Calculated properties

When Y6SbP2Se3 (C2/m, no. 12) is calculated with r²SCAN, the volume is 24.7 Å³/atom.

When C26H18N6O12 (P-1, no. 2) is calculated with r2SCAN+rVV10, the volume is 9.7 Å³/atom.

When Pt3Zr5 (P63/mcm, no. 193) is calculated with r²SCAN, the volume is 19.9 Å³/atom.

In experiments on CrOBr (Pmmn), the volume is 17.40 Å³/atom (diffraction). When chromium oxybromide (Pmmn, no. 59) is calculated with r2SCAN+U+rVV10, the volume is 17.4 Å³/atom.

We ran r²SCAN on MnAgZn2 (Fm-3m) and found that its volume is 14.9 Å³/atom.

When AuY6C3 (P21/m, no. 11) is calculated with r²SCAN, the volume is 21.4 Å³/atom.

When TiVGa2 (P4/mmm) is calculated with r²SCAN, the volume is 14.8 Å³/atom.

When KRb5F7 (Cmcm, no. 63) is calculated with r²SCAN, the volume is 22.1 Å³/atom.

We ran r2SCAN+rVV10 on Sr6Ge2ON (P21/c) and found that its volume is 26.1 Å³/atom.

When Ga6Tb (P4/nbm, no. 125) is calculated with r²SCAN, the volume is 18.9 Å³/atom.

When AuNi2Mg2Sc5 (P4/mbm, no. 127) is calculated with r²SCAN, the volume is 20.1 Å³/atom.

We ran r²SCAN on In2Co2Y5 (P-1, no. 2) and found that its volume is 25.0 Å³/atom.

When TaBaTeO6 (P-31c, no. 163) is calculated with r²SCAN, the volume is 16.2 Å³/atom.

When PtFe2Cl8 (C2/m, no. 12) is calculated with r2SCAN+U+rVV10, the volume is 26.3 Å³/atom.

We ran r2SCAN+U on UNpCl6 (R-3) and found that its volume is 31.7 Å³/atom.

When ZnRuY3 (Fmmm, no. 69) is calculated with r²SCAN, the volume is 23.8 Å³/atom.

When GaPt6La2Si (Pmmn, no. 59) is calculated with r²SCAN, the volume is 19.9 Å³/atom.

We ran r²SCAN on SmKFr2F6 (Fm-3m, no. 225) and found that its volume is 22.2 Å³/atom.

When Ba2AgAu6Sn (C2/m) is calculated with r²SCAN, the volume is 26.1 Å³/atom.

When Pb2YLi (P4/mmm, no. 123) is calculated with r²SCAN, the volume is 25.5 Å³/atom.

We ran r²SCAN on SrLi2Cl4 (I-42d, no. 122) and found that its volume is 23.3 Å³/atom.

We ran r²SCAN on Y3CBi (P4/mbm) and found that its volume is 23.8 Å³/atom.

We ran r²SCAN on Zn2RuBaGe (P4/mmm, no. 123) and found that its volume is 22.7 Å³/atom.

We ran r2SCAN+rVV10 on YRb2P2S7 (C2, no. 5) and found that its volume is 25.5 Å³/atom.